{"formula": "Fe₇Ti₂", "sg": "Fmmm, no. 69", "xc": "GGA-PBEsol", "calculated band gap [eV]": 0.00}
{"formula": "Co₃W", "sg": "P6̄m2, no. 187", "xc": "MVS", "calculated band gap [eV]": 0.00}
{"formula": "Cd₇STe₆", "sg": "I4̄m2, no. 119", "case": "lattice parameters set to Hg₇STe₆ values", "xc": "PBEsol+D3", "hole mass (harmonic mean over directions) [m_e]": 0.148}
{"formula": "strontium zirconate (SrZrO₃)", "sg": "Cmcm, no. 63", "case": "[100], [001] shear strain component = +3.6%", "xc": "r²SCAN", "calculated smallest direct gap [eV]": 4.034}
{"formula": "M-europium orthotantalate", "xc": "r²SCAN", "largest spin moment on one atom [μB]": 5.850}
{"formula": "SnCo₆O₈", "sg": "I4/mmm, no. 139", "xc": "PBE+U", "volume [Å³/atom]": 13.8}
{"formula": "HgZnCu₄Ge₂S₂Se₆", "sg": "Cm, no. 8", "case": "+3% biaxial strain parallel to (001)", "xc": "GGA-PBEsol", "volume [Å³/atom]": 22.0}
{"formula": "FeNa₂H₄", "sg": "Fmmm, no. 69", "case": "spin spiral, turn angle 120°", "xc": "DFT-LDA", "density of states within about 0.4 eV of the Fermi level [states/eV per atom]": 0.611, "largest spin moment on one atom [μB]": 0.001, "energy relative to the parallel start [meV per Fe atom]": 43.91}
{"formula": "B20 manganese monosilicide", "case": "+1% [001] uniaxial strain", "xc": "r²SCAN", "calculated band gap [eV]": 0.00, "expt.": "unstrained MnSi (P213): band gap 0 eV (a metal, no gap)"}
{"formula": "cubic perovskite lanthanum aluminate", "case": "-1% biaxial strain parallel to (001)", "xc": "SevenNet-0 (machine-learned potential)", "energy relative to the unstrained cell [meV/atom]": 2.378, "mean in-plane stress, positive in tension [GPa]": -3.499}
{"formula": "Ni₄PdCo₃", "sg": "Cm, no. 8", "xc": "HISS", "magnetic moment [μB/atom]": 1.24}
{"formula": "Mo₂W₆Ta₃", "sg": "C2/m, no. 12", "xc": "r²SCAN", "density [g/cm³]": 17.00, "mean distance to the nearest neighbour [Å]": 2.750, "lattice constant a [Å]": 28.72, "lattice constant b [Å]": 4.506, "lattice constant c [Å]": 2.780, "β of the conventional cell [°]": 93.67}
{"formula": "Tl₆OSe₂", "sg": "P3̄m1, no. 164", "xc": "r²SCAN", "volume [Å³/atom]": 28.3}
{"formula": "Al₂LuCNO", "sg": "R3̄m, no. 166", "xc": "GGA-PBEsol", "remark": "doubtful: the gap is so narrow that the bands may be inverted", "electron effective mass [m_e]": 0.32}
{"formula": "Ge₂PbCl₇F", "sg": "Cm, no. 8", "case": "lattice parameters set to Ge₂SnCl₇F values", "xc": "HSE", "electron effective mass [m_e]": 0.79}
{"formula": "IrBa₃O₆", "sg": "C2/m, no. 12", "case": "-2.4% biaxial strain parallel to (010)", "xc": "HSE", "remark": "doubtful: two programs disagree under PBEsol", "magnetic moment [μB/atom]": 0.30}
{"formula": "SnMnS₄", "sg": "P2/m, no. 10", "case": "ferromagnetic", "xc": "RPA@PBEsol", "remark": "doubtful: it includes the strain energy of another functional's geometry", "formation energy [eV/atom]": -0.63}
{"formula": "kyanite (Al₂SiO₅)", "case": "+2% biaxial strain parallel to (001)", "xc": "GGA-PBEsol", "volume [Å³/atom]": 9.5, "expt.": "unstrained Al2SiO5 (P-1): volume 9.14 Å³/atom (diffraction)"}
{"formula": "9R-barium ruthenate", "sg": "R3̄m, no. 166", "case": "+1.5% [11̄00] uniaxial strain", "xc": "r²SCAN", "calculated band gap [eV]": 0.00}
{"formula": "Th2NAsO", "sg": "P1", "xc": "r²SCAN", "hole mass (harmonic mean over directions) [m_e]": 0.842, "energy relative to the P3m1 order [meV/atom]": -0.019}
{"formula": "orthorhombic lutetium nickelate", "xc": "GGA-PBEsol", "magnetic moment [μB/atom]": 0.17}
{"formula": "C₈H₆Se₂", "sg": "P2₁/c, no. 14", "xc": "r2SCAN+D3(BJ)", "remark": "doubtful", "electron effective mass [m_e]": 2.42}
{"formula": "In₂AgSc", "sg": "Fm3̄m, no. 225", "xc": "SevenNet-l3i5 (machine-learned potential)", "volume [Å³/atom]": 21.6}
{"formula": "W₃BC₃", "sg": "Imm2, no. 44", "xc": "HSE", "formation energy [eV/atom]": 0.85}